hybrid DFT (HSE06) run on monoclinic YInSc2Ga2N6 (Cm), with the lattice vectors of YInSc2Al2N6 finished: calculated Eg = 2.49 eV
HSEsol run on orthorhombic RbPtH2 (Cmcm) finished: calculated Eg = 0.00 eV
optB88-vdW run on tetragonal ZrS (P4/nmm), under biaxial strain of -0.8% in the (110) plane finished: calculated Eg = 0.00 eV [experiment: unstrained ZrS (NaCl type, Fm-3m): band gap 0 eV (a metal, no gap)]
HISS run on Sr2Cr3As2O2 (I-4m2), at 12 GPa finished: calculated Eg = 0.00 eV
hybrid DFT (HSE06) run on tetragonal W4CuGa (I422) finished: calculated Eg = 0.00 eV
DFT (r2SCAN) run on orthorhombic ordered GaP0.2As0.6Sb0.2 (Imm2) finished: calculated Eg = 0.73 eV
HSE12s run on triclinic Co3Nb2O8 (P-1) finished: calculated Eg = 4.58 eV
DFT (PBEsol) run on orthorhombic WAg3 (Pmmm) finished: calculated Eg = 0.00 eV
HISS run on orthorhombic MoC (Cmcm) finished: calculated Eg = 0.00 eV [experiment: MoC (NaCl type, Fm-3m): band gap 0 eV (a metal, no gap)]
r2SCAN+D3(BJ)-ATM run on monoclinic Zn3Al3Sb2AsSe3 (Cm) finished: calculated Eg = 1.06 eV
DFT (PBEsol) run on trigonal InGaAlN3 (P3m1) finished: calculated Eg = 0.81 eV
DFT-LDA run on rock-salt ZnS (Fm-3m) finished: calculated Eg = 0.00 eV [experiment: ZnS (sphalerite, F-43m): band gap 3.6 eV]
r2SCAN+SOC run on orthorhombic Mo2IrCuAl2 (F222) finished: calculated Eg = 0.00 eV
hybrid DFT (HSE06) run on rock-salt SrO (Fm-3m), -0.8% [111] uniaxial strain finished: calculated Eg = 4.78 eV [experiment: unstrained SrO (Fm-3m): band gap 5.7 eV]
hybrid DFT (HSE06) run on trigonal In2Al4P5As (P3m1) finished: calculated Eg = 1.81 eV
hybrid DFT (HSE06) run on trigonal ordered Cd0.625Hg0.375S (P3m1) finished: calculated Eg = 1.23 eV
optB88-vdW run on tetragonal PbSn4SeTe4 (I4mm) finished: calculated Eg = 0.39 eV
MVS run on TiSi2C3 (I-4m2) finished: calculated Eg = 1.22 eV
hybrid DFT (HSE06) run on monoclinic Ba3LaO4 (C2/m), under biaxial strain of -3% in the (001) plane finished: calculated Eg = 0.00 eV
MN15-L run on orthorhombic Li3Cl2At (Imm2) finished: calculated Eg = 3.20 eV
hybrid DFT (HSE06) run on cubic BaSc2Mg (Fm-3m) finished: calculated Eg = 0.00 eV
AM05 run on orthorhombic Zr3Sn (Pmmn) finished: calculated Eg = 0.00 eV [experiment: Zr3Sn (A15, Pm-3n): band gap 0 eV (a metal, no gap)]
HISS run on GaNbO4 (Cmcm), on the lattice of LuNbO4 finished: calculated Eg = 5.43 eV
HSE06+D3(BJ) run on monoclinic IrSnSe4 (C2/m), under biaxial strain of +0.8% in the (100) plane finished: calculated Eg = 0.00 eV
DFT (r2SCAN) run on zircon-type ScVO4 finished: calculated Eg = 2.99 eV [experiment: optical gap 3.49 eV (77 K, lowest band of the luminescence excitation spectrum)]
hybrid DFT (HSE06) run on ZrNiCu4 (F-43m) finished: calculated Eg = 0.00 eV
HISS run on cubic CoNi (Pm-3m) finished: calculated Eg = 0.00 eV
PBEsol+D3(BJ) run on SrPbP (P4/nmm), at 1.5 GPa finished: calculated Eg = 0.00 eV
DD-r2SCANH run on orthorhombic BaAlGaPo4 (I222) finished: calculated Eg = 1.22 eV
GW (G0W0@PBE) run on cubic TiNb (Fd-3m) finished: calculated Eg = 0.00 eV
HISS+SOC run on monoclinic AlNO4 (P21) finished: calculated Eg = 9.07 eV
r2SCAN+D3(BJ)-ATM run on moganite (SiO2) (C2/c), +0.5% biaxial strain in the (010) plane finished: calculated Eg = 6.64 eV [experiment: unstrained SiO2 (phase not stated): band gap 9.0 eV (indirect)]